Simulation summary

## alpha-cristobalite silicon(IV) oxide in P41212, [001]–[110] shear strain: +4.5%
rMS-RPBEl results
theoretical lowest direct band-gap energy E_dir: 6.128 eV
experimental value: unstrained SiO2 (P42/mnm): optical gap 8.75 eV (single crystal, 290 K, optical absorption threshold)

## Cu4Zn2SiGeS4Te4 in Amm2
MACE-MPA-0 (machine-learned potential) results
average volume per atom: 23 Å³/atom